Calculated properties

AgCuAl₂ (P2/m), neutral vacancy on the Cu sublattice, 32-atom cell / PBE / DOS within ~0.4 eV of EF 0.355 states/eV per atom
IrNiAs (P4/nmm), neutral Ir antisite on the As site, 24-atom cell / PBEsol / DOS within ~0.4 eV of EF 0.704 states/eV per atom
Ru5Pt (Pmmn), Ni substituting for Ru (next to 1 Pt and 11 Ru), 10% Ni / PBEsol / DOS within ~0.4 eV of EF 1.028 states/eV per atom
hexagonal WC, B-for-C substitution, under -3% of biaxial strain in the (0001) plane, 1 in 18 / PBE / DOS within ~0.4 eV of EF 0.189 states/eV per atom
HfTiN2 (C2), Bi substituting for Hf (site 3 of 3), 11.1% Bi / r2SCAN+D3(BJ) / DOS within ~0.4 eV of EF 0.398 states/eV per atom
PtZn (C2/m) / PBEsol / DOS within ~0.4 eV of EF 0.230 states/eV per atom
Ti₃NbC₂ (Imm2), Ta-for-Ti substitution (site 2 of 3), 8.33% Ta / r2SCAN / DOS within ~0.4 eV of EF 0.597 states/eV per atom
GeCSi₆ (Pm) / GFN1-xTB (tight binding) / DOS within ~0.4 eV of EF 0.108 states/eV per atom / enthalpy of mixing ΔH_mix from the R3m end members GeSi₃ and CSi₃ -2.704 meV atom⁻¹
CuO (P4₂/mmc), N-for-O substitution, 25% N / PBEsol+D3(BJ) / DOS within ~0.4 eV of EF 0.449 states/eV per atom
TiP-type ZrAs / r2SCAN / DOS within ~0.4 eV of EF 0.344 states/eV per atom
YCu (Pm-3m) / r2SCAN / DOS within ~0.4 eV of EF 0.621 states/eV per atom / polycrystalline shear modulus in the Voigt-Reuss-Hill approximation 35.51 GPa / E_VRH 91.93 GPa / C11 119.0 GPa / C12 52.31 GPa / C44 37.05 GPa; vs measured: C11 113.4 GPa (300 K, experiment quoted from Morris et al. 2004), C12 47.7 GPa, C44 32.3 GPa (300 K, experiment quoted from Morris et al. 2004)
Hf₂ZrTaSe₈ (P2/m), Sn-for-Hf substitution (site 2 of 2), 1 in 4 / rev-vdW-DF2 / DOS within ~0.4 eV of EF 0.277 states/eV per atom
TaMoCo6 (P-6m2) / PBEsol / DOS within ~0.4 eV of EF 0.951 states/eV per atom
Ti2NbWCo8 (Pmm2), neutral Ti vacancy (next to 12 Co, 2 Ti and 2 W), 24-atom cell / PBEsol / DOS within ~0.4 eV of EF 1.451 states/eV per atom / maximum site-projected spin moment 0.005 Bohr magnetons
GeSb2Te4 (R-3m), neutral Sb vacancy, 28-atom cell / LDA / DOS within ~0.4 eV of EF 0.516 states/eV per atom
HfZrCN (P3m1) / PBE / DOS within ~0.4 eV of EF 0.321 states/eV per atom